Computed values

Be2 C2 Si1 (P63mc) / DFT-r2SCAN / bulk modulus 183 GPa
Ta6MnFe17Ga8 (I4mm) / DFT-r2SCAN / bulk modulus 156 GPa
Al2 Be1 N4 Si1 (I-42m) / DFT-r2SCAN / bulk modulus 219 GPa
NiZn2 (Cmmm) / DFT-r2SCAN / bulk modulus 143 GPa
BeB23As23Te (P3m1) / r2SCAN+rVV10 / bulk modulus 137 GPa
Dy1 Ni1 Sn1 (Pnma) / DFT-r2SCAN / bulk modulus 98 GPa
As6 Pa4 Ru7 (Im-3m) / DFT-r2SCAN / bulk modulus 196 GPa
Bi1 Cu2 Y5 (I4/mcm) / DFT-r2SCAN / bulk modulus 61 GPa
Co4 Mn19 Se14 (P-4m2) / DFT-r2SCAN / bulk modulus 60 GPa
Hf19 N18 (R-3) / DFT-r2SCAN / bulk modulus 271 GPa
Cu1 Li1 Se1 (F-43m) / DFT-r2SCAN / bulk modulus 61 GPa
F4 H1 P1 (Pnma) / r2SCAN+rVV10 / bulk modulus 14 GPa
Mn3Ni2Zn (P4/mmm) / DFT-r2SCAN / bulk modulus 128 GPa
Ge1 Mg1 Ni1 O4 (Imma) / r2SCAN+U+rVV10 / bulk modulus 196 GPa
O6 Se2 Te1 (P21) / r2SCAN+rVV10 / bulk modulus 31 GPa
Hf1 N6 Re2 W1 (Amm2) / DFT-r2SCAN / bulk modulus 257 GPa
As1 Fe3 (Cmcm) / DFT-r2SCAN / bulk modulus 125 GPa
Pt1 Zn4 (I4/m) / DFT-r2SCAN / bulk modulus 135 GPa
BP3O6N2 (C2) / DFT-r2SCAN / bulk modulus 60 GPa
CaMg2Rh (Pnma) / DFT-r2SCAN / bulk modulus 57 GPa
HfMo (Pm-3m) / DFT-r2SCAN / bulk modulus 167 GPa
Ba3 Mo1 N3 (P63/m) / DFT-r2SCAN / bulk modulus 39 GPa
N3 Na1 (Pa-3) / DFT-r2SCAN / bulk modulus 27 GPa; vs measured: N3 Na1 (C2/m): bulk modulus 17.56 GPa (equation of state)
Se1 Sn1 Te2 Tl4 (I4/mcm) / r2SCAN+rVV10 / bulk modulus 36 GPa
Mo7 Se18 V3 (R-3m) / DFT-r2SCAN / bulk modulus 51 GPa
Gd2Ni2O7 (Fd-3m) / DFT-r2SCAN / bulk modulus 201 GPa
Ba3 Sn1 Te1 (Pnma) / DFT-r2SCAN / bulk modulus 22 GPa
In1 Ni4 O14 Tl3 (R-3m) / r2SCAN+U / bulk modulus 211 GPa
As2 Ga2 Si2 Sr1 (R-3m) / r2SCAN+rVV10 / bulk modulus 70 GPa
Al1 Pt4 Ti1 Zn2 (P4/mmm) / DFT-PBEsol / bulk modulus 212 GPa
Cd1 O3 Te1 (Pbca) / DFT-r2SCAN / bulk modulus 62 GPa
Pt2VO6 (C2/m) / r2SCAN+U / bulk modulus 195 GPa